Simulation summary

Formula  Symmetry  Case  experiment  Method  Remark  Result
LaOsSi3  I4mm, No. 107  -  -  optPBE-vdW  without LO-TO splitting  ω_max(Γ) 380 cm⁻¹
Cd5OS4  I-4m2, No. 119  -  -  HSE06  -  lowest optical phonon frequency at Γ (imaginary shown as negative) 40.70 cm⁻¹
Zr6AlO  R-3, No. 148  -  -  MACE-MPA-0 (machine-learned potential)  -  VRH shear modulus G 24.49 GPa; modulus of elasticity (Hill average) 67.91 GPa; c11 154.3 GPa; c12 76.65 GPa; c13 61.44 GPa; c33 190.5 GPa
NbAs  I41md, No. 109  (100) plane strained biaxially by +2.4%  unstrained NbAs (non-centrosymmetric body-centred tetragonal (NbAs type), I41md): highest zone-centre phonon 268.2 cm⁻¹ (single crystal, 300 K, polarized micro-Raman)  r2SCAN  without LO-TO splitting  ω_max(Γ) 260 cm⁻¹
Pt  Fm-3m, No. 225  +1% strain applied along the [111] axis  unstrained Pt (fcc, Fm-3m): resistivity 9.8 μΩ cm (273 K)  r2SCAN  -  room-temperature resistivity 10 μΩ cm
Zr2PdAu  P4/mmm  -  -  PET-MAD-S 1.6 (machine-learned potential)  -  average volume per atom 19 Å³/atom
MgSb2F12  P-1, No. 2  -  -  PET-MAD-S 1.6+D3(BJ) (machine-learned potential)  -  formation energy from the elements -2.8 eV atom⁻¹
NbCoSi  F-43m, No. 216  -  -  HSE06  -  calculated band gap 1.6 eV
MgZnGa  I4mm  -  -  PBEsol  -  c44 16.01 GPa; direction-averaged Drude plasma frequency 9.639 eV; intraband plasma frequency ω_p (E ∥ ab) 10.04 eV; ω_p ∥ c 8.794 eV; orientationally averaged ρλ figure of merit 7.606 10⁻¹⁶ Ω m²; resistivity–mean free path product in the basal plane 7.037 10⁻¹⁶ Ω m²
GdAgO2  R-3m, No. 166  -  -  PBEsol  -  formation energy from the elements -2.2 eV atom⁻¹
CaRh2GaSi  I4mm, No. 107  -  -  PET-OMat-S (machine-learned potential)  -  formation energy from the elements -0.8 eV atom⁻¹
Cd2Zn3Se3Te2  R3m, No. 160  (11-20) plane strained biaxially by -1%  -  r2SCAN  -  unit cell dimension a 4.230 angstrom; unit cell dimension c 52.05 angstrom; crystallographic density D_x 5.587 g/cm³; ⟨d_NN⟩ 2.541 angstrom; shortest Te nearest-neighbour distance 2.609 angstrom; longest Te bond length in the first coordination shell 2.781 angstrom
HfTi2AlC4  Pmmm  on the lattice of HfZr2AlC4  -  LAK  -  DOS within ~0.2 eV of E_F 0.369 states/eV per atom
In3BN4  P-43m  at 6 GPa  -  r2SCAN  doubtful: the gap is so narrow that the bands may be crossed or inverted  calculated band gap 0.1 eV
MgSnF6  R-3, No. 148  -  -  MS0  -  calculated minimum vertical band gap 6.169 eV
LiCuAl2Se4  I-4  -  -  PET-MAD-S 1.6 (machine-learned potential)  without LO-TO splitting  ω_max(Γ) 379 cm⁻¹
Rh8PdPt  P4/m  -  -  HSE06  -  DOS within ~0.2 eV of E_F 1.000 states/eV per atom
Zn2SnGeO6  R3, No. 146  -  -  rev-vdW-DF2  -  harmonic average of the effective mass of holes over crystal directions 2.331 m₀
δ-Ni2Al3  P-3m1  -  -  EAM (force field)  -  highest Gamma-point phonon wavenumber of the calculated cell 316.2 cm⁻¹
Mg2Pd3Sn2  R3m, No. 160  -  -  r2SCAN  -  formation energy from the elements -0.6 eV atom⁻¹
Ge2Si3C2  R3m  at 2 GPa  -  HSE06  -  average volume per atom 15 Å³/atom
chalcopyrite ZnSiN2  -  +2% (110) biaxial strain, out-of-plane dimension fixed  -  HISS  -  lowest optical phonon frequency at Γ (imaginary shown as negative) 186.4 cm⁻¹
MgSiF6  Fm-3m, No. 225  -  -  HSE06  -  calculated band gap 10.0 eV
Cs3ZnF6  P-1, No. 2  -  -  vdW-DF3-opt1  -  average volume per atom 20 Å³/atom
KTlSeS  Ima2, No. 46  +0.75% strain applied along the [010] axis  -  PBEsol  doubtful  ⟨ε_∞⟩ 6.928; n_avg (long-wavelength limit, mean over directions) 2.632
Ag2Al  Cmmm, No. 65  -  -  vdW-DF2  -  lowest optical phonon frequency at Γ (imaginary shown as negative) 41.77 cm⁻¹
Ti5Te  Cmmm, No. 65  pressure: 8 GPa  -  PBEsol  -  lowest optical phonon frequency at Γ (imaginary shown as negative) -80.70 cm⁻¹
Sr4Mg2Sb3As  Cm, No. 8  -  -  HSE12s+SOC  -  calculated minimum vertical band gap 1.413 eV
K3PS3  R3m, No. 160  -  -  HSE06  -  formation energy from the elements -1.0 eV atom⁻¹
Hf2ZrGa3Al6  Fmmm, No. 69  -  -  MS2  doubtful: it includes the strain energy of another functional's geometry  formation energy from the elements -0.5 eV atom⁻¹
CsKSeS  P3m1, No. 156  -  -  HSE06  -  calculated band gap 2.2 eV
TaNb5As2P4  Imm2  -3% biaxial strain in the (001) plane  -  PBEsol  -  lowest optical phonon frequency at Γ (imaginary shown as negative) 58.22 cm⁻¹